Calculated properties

Task: estimate the r2SCAN+rVV10 result for LiHgNpCl6 (space group P312).
Answer: mean atomic volume 25.1 A^3/atom

Task: estimate the r2SCAN meta-GGA result for monoclinic LaCoC (lanthanum cobalt carbide) (space group P2₁/c, #14).
Answer: mean atomic volume 15.6 A^3/atom

Task: estimate the r2SCAN meta-GGA result for tetragonal intermetallic Ca₂ScAg₃ (space group P4/mmm, #123).
Answer: mean atomic volume 23.2 A^3/atom

Task: estimate the r2SCAN meta-GGA result for tetragonal BeGeLi₂Se₄ (space group I4̄, #82).
Answer: mean atomic volume 21.6 A^3/atom

Q: What does r2SCAN+rVV10 give for monoclinic CaIn₂I₈ (calcium indium iodide) (space group C2/m, #12)?
A: The mean atomic volume is 43.2 A^3/atom.

Q: What does r2SCAN meta-GGA give for tetragonal intermetallic VWCr (space group I4mm, #107)?
A: The mean atomic volume is 13.4 A^3/atom.

Task: estimate the r2SCAN meta-GGA result for rhombohedral NaCuF₂ (sodium copper fluoride) (space group R3̄m, #166).
Answer: mean atomic volume 13.9 A^3/atom

Q: What does r2SCAN meta-GGA give for rhombohedral intermetallic Mg₄Rh₃Au (space group R3̄m, #166)?
A: The mean atomic volume is 15.2 A^3/atom.

Q: What does r2SCAN+rVV10 give for Rb2NaAmI6 (space group R-3m)?
A: The mean atomic volume is 45.2 A^3/atom.

Q: What does r2SCAN meta-GGA give for triclinic AsCu₃O₆ (space group P1̄, #2)?
A: The mean atomic volume is 10.1 A^3/atom.

Task: estimate the r2SCAN meta-GGA result for orthorhombic VMnAlB₂ (vanadium manganese aluminum boride) (space group Amm2, #38).
Answer: mean atomic volume 9.9 A^3/atom

Q: What does r2SCAN meta-GGA give for La6Ni2Ru (space group P21/c)?
A: The mean atomic volume is 29.7 A^3/atom.

Q: What does r2SCAN meta-GGA give for Y12InGa7 (space group I4/mcm)?
A: The mean atomic volume is 25.6 A^3/atom.

Task: estimate the r2SCAN meta-GGA result for monoclinic Ti₄IrS₈ (titanium iridium sulfide) (space group C2/m, #12).
Answer: mean atomic volume 17.6 A^3/atom

Task: estimate the r2SCAN meta-GGA result for LaY3S4 (space group Pm-3m).
Answer: mean atomic volume 22.3 A^3/atom

Task: estimate the r2SCAN+rVV10 result for La4AsTe3 (space group Cmmm).
Answer: mean atomic volume 32.7 A^3/atom

Task: estimate the r2SCAN meta-GGA result for hexagonal intermetallic ZrZnAl (space group P6̄m2, #187).
Answer: mean atomic volume 17.4 A^3/atom

Task: estimate the r2SCAN meta-GGA result for orthorhombic SrPt₃O₆ (strontium platinum oxide) (space group Cmmm, #65).
Answer: mean atomic volume 12.4 A^3/atom

Task: estimate the r2SCAN meta-GGA result for monoclinic intermetallic La₈CoRh₂ (space group C2/m, #12).
Answer: mean atomic volume 31.5 A^3/atom

Task: estimate the r2SCAN meta-GGA result for tetragonal intermetallic In₂Al (space group I4/mcm, #140).
Answer: mean atomic volume 23.4 A^3/atom

Task: estimate the r2SCAN+rVV10 result for monoclinic AsNa₂SbTe₄ (space group P2/m, #10).
Answer: mean atomic volume 29.7 A^3/atom

Task: estimate the r2SCAN meta-GGA result for triclinic CuPuF₆ (copper plutonium fluoride) (space group P1̄, #2).
Answer: mean atomic volume 14.8 A^3/atom

Q: What does r2SCAN+U give for triclinic Fe₅V₁₄O₃₂ (iron vanadium oxide) (space group P1, #1)?
A: The mean atomic volume is 10.8 A^3/atom.

Task: estimate the r2SCAN+rVV10 result for monoclinic Rb₃KTl₂Br₆ (rubidium potassium thallium bromide) (space group C2/m, #12).
Answer: mean atomic volume 37.8 A^3/atom

Q: What does r2SCAN meta-GGA give for tetragonal intermetallic TiNbMnRh (space group P4mm, #99)?
A: The mean atomic volume is 15.3 A^3/atom.

Task: estimate the r2SCAN meta-GGA result for rhombohedral ordered Zr₀.₇₅Ti₀.₂₅Co₂ (space group R3m, #160).
Answer: mean atomic volume 13.6 A^3/atom

Task: estimate the r2SCAN meta-GGA result for FeRuIr2 (space group P4/mmm).
Answer: mean atomic volume 13.5 A^3/atom

Q: What does r2SCAN meta-GGA give for orthorhombic intermetallic ZrTaMn (space group Imma, #74)?
A: The mean atomic volume is 18.1 A^3/atom.

Q: What does r2SCAN+rVV10 give for monoclinic C₄H₆N₃NaO₆ (space group P2₁/c, #14)?
A: The mean atomic volume is 9.9 A^3/atom.
Experimentally, it has a volume of 10.50 Å³/atom (293 K, diffraction).

Task: estimate the r2SCAN+rVV10 result for orthorhombic Ga₂ThBr₆ (gallium thorium bromide) (space group Pnnm, #58).
Answer: mean atomic volume 35.5 A^3/atom

Task: estimate the r2SCAN meta-GGA result for monoclinic intermetallic Co₂Rh₃Pt₄ (space group C2/m, #12).
Answer: mean atomic volume 14.1 A^3/atom

Q: What does r2SCAN+rVV10 give for VS2I2 (space group P-1)?
A: The mean atomic volume is 27.6 A^3/atom.